Si3CGe2 (P3m1), (11-20) surface, 5.4 Å film by PET-OMat-S (machine-learned potential) => surface energy γ 0.7 J/m²
zircon lutetium orthovanadate by DFT (r2SCAN) => calculated smallest direct gap 3.323 eV [lab value: band gap 3.76 eV (optical absorption)]
Ag<sub>2</sub>NiSn (100) surface (Pmn2<sub>1</sub>, no. 31), 9.1 Å film by vdW-DF-C09 (remark: doubtful) => density of states within about 0.2 eV of the Fermi energy 0.557 states/eV per atom
SnGe5Si2 (P3m1), Tl substituting for Sn, 1 in 4 by PET-MAD-S 1.6 (machine-learned potential) => substitutional energy 0.9 eV
Nb<sub>2</sub>Mn (0001) surface (P-3m1, no. 164), 11.4 Å film by DFT (PBE) (remark: doubtful) => density of states within about 0.2 eV of the Fermi energy 1.036 states/eV per atom
TiW (100) surface (Cmmm, no. 65), 11.0 Å film by DFT (r2SCAN) => surface energy γ 2.8 J/m²
Mg2CdZnO4 (P3m1), neutral Mg vacancy (site 2 of 2), 32-atom cell by hybrid DFT (HSE06) => calculated largest energy gap near the Fermi level 1.777 eV, calculated HOMO-LUMO gap 0.305 eV, total spin moment m<sub>s</sub> of the cell 2 Bohr magnetons, largest single-site spin moment (m<sub>max</sub>) 0.424 Bohr magnetons
HfZr<sub>4</sub>C<sub>2</sub>N<sub>3</sub> (Cm, no. 8), neutral zirconium vacancy defect (site 1 of 4), 30-atom cell by AM05 => density of states within about 0.4 eV of the Fermi energy 0.220 states/eV per atom
germanium nitride (Ge<sub>3</sub>N<sub>4</sub>) (I-43d, no. 220), sulfur replacing nitrogen, 1 in 16 by SevenNet-l3i5 (machine-learned potential) => substitutional energy 1.7 eV
CdSnHg2TeS3 (I4/mmm) by DFT (PBEsol) => formation enthalpy -0.2 eV per atom
CaMnO3 (Pnma), (100) surface, 10.6 Å film by DFT (PBEsol) (remark: not the ground state) => electron affinity (EA) 5.1 eV
WMo (Cmmm) by PW91 => density of states within about 0.2 eV of the Fermi energy 0.559 states/eV per atom, average Fermi velocity 7.638 10⁵ m/s